With LDA, we obtain for ErPdSb [F-43m] a c33 of 177 GPa, a c44 of 57.3 GPa and a c66 of 57.3 GPa.
With HSE06 with spin-orbit coupling, we obtain for BaAl4Se7 [Pc] (on the r2SCAN+rVV10 structure) a calculated minimum direct energy gap of 3.32 eV.
Calculations on hübnerite (MnWO4) (with r2SCAN cell and atomic positions) with HSE06 (remark: on the structure from r²SCAN) yield a clamped-ion dielectric permittivity ε(∞) of 4.90. Measurements on it find an electronic permittivity of 6.25 (monoclinic wolframite-type, single crystal, along c, 10 K, polarized infrared reflectivity).
With r²SCAN+rVV10, we obtain for hcp Ru [P63/mmc] a V/N of 13 Å3/atom. Measurements on Ru (P63/mmc) find a volume of 13.57 Å³/atom (diffraction).